Calculated properties

formula; symmetry; system; theory; remark; result; experiment
NaWO3; Pm-3m; (310) surface; DFT (r2SCAN); -; WF 3.9 eV; -
Cd2HfSiO6; P21/c, monoclinic; neutral vacant oxygen site (VO), O-rich regime; DFT (r2SCAN); -; E_f 5.3 eV; -
VO(AsO4); Cc; -; r2SCAN+rVV10; -; magnetic moment per atom 0.0 μ_B/atom; -
Ba7SiO4(BO3)3Br; P63mc, hexagonal; -; r2SCAN+rVV10; -; "crystallographic density Dx 5.39 g/cc; decomposition energy (negative if stable) -3 meV/atom; E_coh 6.25 eV per atom"; -
La3Cu3Sb4; I-43d; -; r2SCAN+rVV10; -; calculated band gap 0.4 eV; -
Mg4Ir7As6; Im-3m; -; DFT (r2SCAN); -; "shear modulus 72 GPa; modulus of elasticity in tension 190 GPa"; -
(100) Rh2RuS4 surface; C2/m, monoclinic; -; r2SCAN+rVV10; -; surface energy σ 0.9 J/m²; -
MgIn30MoO32; P4mm; -; DFT (r2SCAN); the magnetic order is undecided; magnetic moment per atom 0.0 μ_B/atom; -
Sr3SiO; Pnma; no spin; hybrid DFT (HSE06); -; calculated band gap 1.4 eV; Sr3SiO (Pnma): optical gap = 0.84 eV (from a Tauc plot for a direct gap, at room temperature, by diffuse reflectance, on a pressed powder)
Ba3SnO5; P4/mmm; (210) surface; r2SCAN+rVV10; -; surface energy σ 1.1 J/m²; -
CsAu5; P6/mmm, hexagonal; -; DFT (r2SCAN); -; enthalpy of formation -0.2 eV per atom; -
Ba2CBi; Pbam; -; r2SCAN+rVV10; -; magnetic moment per atom 0.0 μ_B/atom; -
(10-10) Fe5Si3 surface; P63/mcm, hexagonal; -; DFT (r2SCAN); -; WF 4.9 eV; -
In16Mo7SeO48; Cmmm, orthorhombic; -; r2SCANh; -; enthalpy of formation -1.8 eV per atom; -
ordered CuGa0.5Al0.5O2; Pbcn, orthorhombic; nitrogen substitutional on oxygen (NO); r2SCAN, against HSE06's band edges; -; "acceptor level above the VBM 0.65 eV; depth of the deepest CTL from the closest band edge 0.65 eV; photon energy at the acceptor emission maximum 2.16 eV; classical carrier capture barrier ΔEb 5.96 eV"; -
Ti2Ga5Ge; P4/nmm, tetragonal; -; DFT (r2SCAN); -; enthalpy of formation -0.4 eV per atom; -